| crystal | symmetry | case | functional | remark | result | experimental value |
|---|---|---|---|---|---|---|
| SSeSnZn | #186 | - | rev-vdW-DF2 | - | atomic volume 26.7 Å^3/atom | - |
| ordered TiIn0.5Al0.5 | #123 | - | r²SCAN | - | density of states within about 0.2 eV of the Fermi energy 0.746 states/eV per atom; mean magnitude of the group velocity on the Fermi surface 3.388 10⁵ m/s | - |
| Br2GeI2Rb2 | #139 | -2% isotropic strain within the (001) plane | r²SCAN | - | reciprocal of the direction-averaged inverse hole effective mass 0.133 m_e; E_strain 4.972 meV/atom; average in-plane stress (tensile positive) -1.028 GPa | - |
| CaINSr | #186 | - | r²SCAN | - | atomic volume 24.9 Å^3/atom | - |
| Co9FeNi2 | #156 | - | GGA-PBEsol | - | C13 123.3 GPa; C33 443.9 GPa; C44 91.05 GPa; largest local spin magnetic moment μ_spin 2.274 μB; ν (Hill average) 0.301; longitudinal sound velocity vl (polycrystalline) 6.361 km/s | - |
| Ag2GeMgSe4 | #121 | - | HSE | - | formation energy from the elements -0.56 eV per atom | - |
| Na2Se4SnSr | #121 | - | r²SCAN | - | ρ_calc 4.072 g/cc; mean nearest-neighbour distance 2.695 angstrom; lattice parameter along the a axis 7.665 angstrom; unit-cell parameter c 7.888 angstrom; average nearest-neighbor distance at the 4-coordinate Na site 2.830 angstrom | - |
| Br3In2Na | #71 | - | GAM | - | transverse sound velocity vt of the polycrystalline aggregate 1.144 km/s; Debye temperature from elastic wave velocities 115.2 K | - |
| Sc3Se2Te2 | #12 | - | mBEEF | - | formation energy from the elements -1.58 eV per atom | - |
| BiZr5 | #65 | - | GGA-PBEsol | without LO-TO splitting | highest optical phonon frequency at Γ 205 cm-1 | - |
| CuPt4RhTi6 | #65 | - | r²SCAN | - | ρ_calc 11.40 g/cc; mean nearest-neighbour distance 2.721 angstrom | - |
| CoIrLa | #74 | pressure: 20 GPa | BLYP | without LO-TO splitting | highest optical phonon frequency at Γ 256 cm-1 | - |
| Ni2Fe2Co3 | R3m | - | SevenNet-0 (machine-learned potential) | without LO-TO splitting | highest optical phonon frequency at Γ 330 cm-1 | - |
| NpSb | Fm-3m | - | HSE | - | calculated Eg 0.00 eV | - |
| CuZr | #8 | under uniaxial strain of -1.5% in the [001] direction | GGA-PBEsol | - | density of states within about 0.2 eV of the Fermi energy 0.988 states/eV per atom; E_strain -0.225 meV/atom; σ_uniaxial (tensile > 0) -0.116 GPa | - |
| Cd4GeO8Si | #10 | +0.8% isotropic strain within the (010) plane | GW (G0W0 from PBE) | - | calculated Eg 1.68 eV | - |
| AgCuNi2Sn4 | #164 | - | HSE | - | formation energy from the elements -0.13 eV per atom | - |
| BaGa3Pt2Sr | #8 | - | HSE | - | calculated Eg 0.00 eV | - |
| Al3NiPd2Zr3 | #189 | under uniaxial strain of -0.5% in the [11-20] direction | TPSS | - | density of states within about 0.2 eV of the Fermi energy 0.503 states/eV per atom | - |
| BiF6Ru | #148 | - | HSE | - | magnetic moment per atom 0.12 μB/atom | - |
| Mg3P2 | #12 | -0.8% isotropic strain within the (001) plane | HSE | - | lattice parameter along the a axis 15.59 angstrom; lattice parameter b 3.955 angstrom; unit-cell parameter c 9.705 angstrom; ρ_calc 2.283 g/cc; mean nearest-neighbour distance 2.521 angstrom; shortest Mg–X distance (X in the first shell) 2.446 angstrom | unstrained Mg3P2 (Ia-3): density 2.055 g/cm³ |
| AlWZr2 | #123 | using the Ti2WAl cell parameters | optPBE-vdW | - | C13 187.0 GPa; C33 294.2 GPa; C44 96.16 GPa; ν (Hill average) 0.346; longitudinal sound velocity vl (polycrystalline) 5.829 km/s; transverse sound velocity vt of the polycrystalline aggregate 2.827 km/s | - |
| CdCuHf | #189 | - | SevenNet-0 (machine-learned potential) | doubtful: it relaxed to a cell whose proportions differ from the given one's by over 8%; without LO-TO splitting | highest optical phonon frequency at Γ 213 cm-1 | - |
| C9H6CrO3 | P21/m | at 2 GPa | DD-RSH-CAM | - | calculated lowest direct bandgap 5.922 eV | - |
| Fe3Pt4Ga | Pmmm | - | LDA | - | magnetic moment per atom 1.17 μB/atom | - |
| ordered Sn0.5Si0.3Ge0.2 | #8 | - | PET-OMat-S (machine-learned potential) | - | atomic volume 28.6 Å^3/atom | - |
| O6SrTa2 | #162 | +2.4% isotropic strain within the (10-10) plane | GGA-PBEsol | - | atomic volume 14.8 Å^3/atom | unstrained O6SrTa2 (Pnma): volume 13.12 Å³/atom (diffraction) |
| HfS2Te4Zr2 | #8 | +2.4% isotropic strain within the (001) plane | r2SCAN+D3(BJ) | - | lattice parameter along the a axis 20.58 angstrom; lattice parameter b 3.971 angstrom; unit-cell parameter c 6.495 angstrom; ρ_calc 5.854 g/cc; mean nearest-neighbour distance 2.708 angstrom; shortest Zr–X distance (X in the first shell) 2.551 angstrom | - |
| C4NbSiTi2 | #156 | - | MACE-MPA-0 (machine-learned potential) | - | isotropic shear modulus μ (Hill approximation) 51.15 GPa; Hill Young's modulus EH 138.1 GPa; C11 240.8 GPa; C12 135.6 GPa; C13 106.1 GPa; C33 212.6 GPa | - |
| CsGd4Rb3S8 | #166 | using the CsRb3Gd4Se8 cell parameters | r²SCAN | - | magnetic moment per atom 1.75 μB/atom | - |
| As2Ca3Lu3PS3 | #8 | - | PET-MAD-S 1.6 (machine-learned potential) | - | isotropic shear modulus μ (Hill approximation) 49.05 GPa; Hill Young's modulus EH 118.8 GPa; ν (Hill average) 0.210; longitudinal sound velocity vl (polycrystalline) 4.896 km/s; transverse sound velocity vt of the polycrystalline aggregate 2.965 km/s; Debye temperature from elastic wave velocities 343.7 K | - |
| CoGaMnTi | #216 | -0.8% isotropic strain within the (001) plane | GGA-PBEsol | - | M_orb for the most magnetic atomic species 0.044 μB; E_strain 1.493 meV/atom; average in-plane stress (tensile positive) -2.395 GPa | - |